{"formula": "AlTa2(101)", "sg": "I4/mcm", "case": "film thickness 13.9 Å", "xc": "EAM (force field)", "γ_surf [J/m²]": 1.50}
{"formula": "Bi2Ge3O9", "sg": "P63/m", "xc": "DSH", "calculated widest band gap in the vicinity of the Fermi level [eV]": 6.041, "calculated energy gap between occupied and unoccupied states [eV]": 6.041}
{"formula": "Cd5HgSe6", "sg": "Cm", "case": "Al substituting for Cd (site 4 of 5), 1 in 15", "xc": "hybrid DFT (HSE06)", "calculated widest band gap in the vicinity of the Fermi level [eV]": 1.119, "calculated energy gap between occupied and unoccupied states [eV]": 0.000}
{"formula": "SnZnSi2O7", "sg": "C2/c", "case": "neutral Zn on the Sn site, 44-atom cell, μi = μi(pure element)", "xc": "DFT (r2SCAN)", "defect formation enthalpy ΔHf [eV]": 4.99}
{"formula": "InTa3", "case": "thin film exposing the (110) face, thickness of about 7 Å, with substitution of the outermost In by Pb", "xc": "DFT (LDA)", "E_vac − EF [eV]": 4.74}
{"formula": "delafossite silver indium oxide", "case": "Cr atom occupying an Ag lattice site, Cr doping level: 7.69%", "xc": "DFT (r2SCAN)", "a-axis length [Å]": 3.285, "unit cell dimension c [Å]": 18.93, "avg. dopant–NN distance (2 neighbors) [Å]": 1.988, "relative change in volume per atom [%]": -0.084}
{"formula": "Hg5SeTe4", "sg": "I-4", "case": "(100) surface, 20.3 Å film", "xc": "DFT (LDA)", "electron affinity (EA) [eV]": 4.77}
{"formula": "Na4RbI5(010)", "sg": "C2/m", "case": "film thickness 9.3 Å", "xc": "hybrid DFT (HSE06)", "ionization potential (IP) [eV]": 6.22}
{"formula": "NiIrV6", "sg": "Pm-3", "case": "Fe atom occupying an Ir lattice site, 1 out of 4", "xc": "OFR2", "remark": "doubtful: it includes the strain energy of another functional's geometry", "substitutional energy [eV]": 1.30}
{"formula": "ZrHf4CN4", "sg": "I4mm", "case": "O atom occupying a N lattice site (site 1 of 4), 1 out of 20", "xc": "DFT-PBEsol", "electronic DOS in a window of about ±0.4 eV centered on the Fermi energy [states/eV per atom]": 0.264}
{"formula": "In3GaAs4", "sg": "Pmm2", "case": "neutral Ga interstitial, 32-atom cell", "xc": "hybrid DFT (HSE06)", "calculated widest band gap in the vicinity of the Fermi level [eV]": 0.234, "calculated energy gap between occupied and unoccupied states [eV]": 0.000, "experiment": "undoped In0.75Ga0.25As (alloy, F-43m): band gap = 0.57 eV (12 K, band-to-band photoluminescence peak)"}
{"formula": "PdZn7", "sg": "Fm-3m", "case": "neutral O interstitial, 32-atom cell", "xc": "HSEsol", "electronic DOS in a window of about ±0.4 eV centered on the Fermi energy [states/eV per atom]": 0.197}